First-principles data

Q: What does GGA-PBEsol give for TaLi3O4 (C2/m, monoclinic) ((001) biaxial strain, ε = -2%)?
A: The strain energy E_s is 5.467 meV atom⁻¹ and the mean biaxial stress (tension positive) is -4.928 GPa.

Task: estimate the r²SCAN result for In2ScN3 (P3m1, trigonal) ((0001) biaxial strain, ε = -2%).
Answer: a-axis lattice constant 3.447 Å, unit-cell edge length c 8.668 Å, volumetric mass density 5.894 g/cm3, mean nearest-neighbor separation 2.118 Å, shortest center-to-vertex distance in the In coordination polyhedron 2.141 Å and distance from indium to the furthest atom in its first coordination sphere 2.171 Å

Task: estimate the HLE17 result for InAl3SbAs3 (P3m1).
Answer: direction-averaged hole mass m_h (harmonic mean) 0.243 mₑ

In the lab, TiBaO3 (perovskite) shows a band gap of 3.2 eV (approximate, undoped).
Task: estimate the r²SCAN+rVV10 result for rhombohedral TiBaO3 ((0001) biaxial strain, ε = +1.6%).
Answer: calculated electronic band gap 2.85 eV

Task: estimate the GGA-PBEsol result for Zr3HfCN3 (P3m1, trigonal).
Answer: DOS near E_F (about ±0.2 eV) 0.265 states/eV per atom, arithmetic mean of the Voigt and Reuss shear moduli 159.4 GPa, VRH Young's modulus 395.8 GPa, elastic tensor component C11 493.3 GPa, elastic tensor component C12 152.2 GPa and elastic tensor component C13 113.7 GPa

Task: estimate the GGA-PBEsol result for NbLi2SbO6 (R-3, rhombohedral).
Answer: formation energy -2.16 eV atom⁻¹

When AgKC2N2 (P-31c) is measured, the volume is 23.02 Å³/atom (diffraction).
Q: What does r²SCAN give for AgKC2N2 (C2/m, monoclinic)?
A: The average volume per atom is 23.3 Å3/atom.

Task: estimate the rSCAN result for AlGaNi2 (P4/mmm, tetragonal).
Answer: formation energy -0.52 eV atom⁻¹